Simulation summary

[r2SCAN] FeMnBaKS4 (No. 5): volume = 24.9 Å³ per atom
[r2SCAN+rVV10] BrF (Cmc21): volume = 22.4 Å³ per atom
[r2SCAN] calcite-type iron carbonate: volume = 9.7 Å³ per atom [experiment: volume = 9.76 Å³/atom (diffraction)]
[r2SCAN+rVV10] CaKrCl2 (No. 166): volume = 32.0 Å³ per atom
[r2SCAN] WP2O7 (P21/c): volume = 14.1 Å³ per atom [experiment: WP2O7 (Pa-3): volume = 12.56 Å³/atom (diffraction)]
[r2SCAN] Cd2Ba3O3S2 (No. 160): volume = 23.5 Å³ per atom
[r2SCANh] Ba2GeS4 (Pnma): volume = 27.5 Å³ per atom [experiment: volume = 26.92 Å³/atom (diffraction)]
[r2SCAN+U+rVV10] LiFeAsO5H (No. 2): volume = 10.3 Å³ per atom [experiment: volume = 10.33 Å³/atom (120 K, diffraction)]
[r2SCAN+rVV10] Ar2K3F3 (No. 71): volume = 23.3 Å³ per atom
[r2SCAN+rVV10] Cr3TeI3Br4 (P3m1): volume = 28.9 Å³ per atom
[r2SCAN] PtNiSc2P2 (No. 11): volume = 14.8 Å³ per atom
[r2SCAN] RhNi5Co (No. 8): volume = 11.1 Å³ per atom
[r2SCAN+D4] Sb2TeSe2 (No. 166): volume = 29.2 Å³ per atom [experiment: Sb2TeSe2 (R3m): volume = 28.79 Å³/atom (diffraction)]
[r2SCAN+rVV10] MgBaI4 (No. 82): volume = 42.2 Å³ per atom
[r2SCAN] GaCo2Fe5 (No. 123): volume = 11.9 Å³ per atom
[r2SCAN] Al4ScLu2Gd (No. 123): volume = 21.4 Å³ per atom
[r2SCAN+U] Cs3NiO2(O2)2 (P-1): volume = 22.5 Å³ per atom
[r2SCAN+rVV10] ZrCu2Na2S4 (No. 12): volume = 18.2 Å³ per atom
[PBEsol] CsAgWO4 (I-4): volume = 21.7 Å³ per atom
[r2SCAN] potassium trifluoroberyllate (No. 19): volume = 14.5 Å³ per atom
[r2SCAN+rVV10] SbBO3 (No. 57): volume = 13.3 Å³ per atom
[PBEsol] sodium manganese dioxide (No. 36): volume = 10.8 Å³ per atom [experiment: NaMnO2 (C2/m): volume = 10.70 Å³/atom (diffraction)]
[r2SCAN] strontium bromide (No. 141): volume = 42.7 Å³ per atom [experiment: SrBr2 (P4/n): volume = 32.08 Å³/atom (diffraction)]
[r2SCAN+U] CoNiAc2O6 (No. 148): volume = 12.0 Å³ per atom
[r2SCAN+D4] bromosilane (No. 14): volume = 17.3 Å³ per atom
[HSE06] Pb2Cl3F (No. 132): volume = 26.0 Å³ per atom
[r2SCANh] Li5CuSe3 (P3m1): volume = 17.2 Å³ per atom
[r2SCAN+rVV10] Cu2Cl3 (No. 44): volume = 21.0 Å³ per atom
[r2SCAN] Fe5Na3O8 (No. 1): volume = 12.8 Å³ per atom
[r2SCANh] ZnNaN (No. 31): volume = 14.0 Å³ per atom
[r2SCAN+D4] germanium telluride (No. 198): volume = 28.3 Å³ per atom [experiment: GeTe (Fm-3m): volume = 27.16 Å³/atom (diffraction)]
[PBE] chromium(II,III) fluoride (No. 2): volume = 14.5 Å³ per atom [experiment: Cr2F5 (C2/c): volume = 12.85 Å³/atom (diffraction)]